Simulation summary

TASK predicts that sulfur at the chlorine position (site 2 of 2) in rubidium chloride in No. 160 (1 of 14 replaced) (remark: doubtful: differences from other cells or methods may come from unequal k-meshes, smearings or other settings) has a highest spin magnetic moment among all atomic sites of 0.538 μ_B. HSE predicts that HfZrSi₂O₈ in No. 82 has a calculated band gap of 6.19 eV. r2SCAN+D3(BJ) predicts that silver at the silicon position in 1T-silicon ditelluride in No. 164 (1 of 9 replaced) has an a of 3.785 Å, a c of 6.697 Å, an average distance from the impurity site to the 6 nearest atoms of 2.811 Å and a change in cell volume per atom of -0.325 %. SCAN+rVV10 predicts that a (112̄0) slab of AlBN₂ in No. 160 (d_slab = 4.3 Å) has an IP of 5.00 eV. GGA-PBEsol gives a slab cut parallel to the (101̄0) plane of Rb₂NaRhBr₆ (approximately 13 Å thick, indexed in the ordered unit cell, with Tl on the outermost Rb sites) an IP of 5.81 eV. BEEF-vdW gives a (010) slab of TaRuSi in No. 62 (d_slab = 7.7 Å) a calculated band gap of 0.00 eV. Measurements on bulk TaRuSi (Ima2) find a band gap of 0 eV (a metal, no gap). r²SCAN predicts that BaCaTi₂O₆ in No. 25 has a harmonic average of the effective mass of holes over crystal directions of 1.270 mₑ. vdW-DF3-opt2 predicts that a neutral vacant nitrogen site (site 1 of 3) in Sc₆N₅ in No. 12 (33 atoms per supercell) has a N(E) within ~0.4 eV of EF of 0.292 states/eV per atom.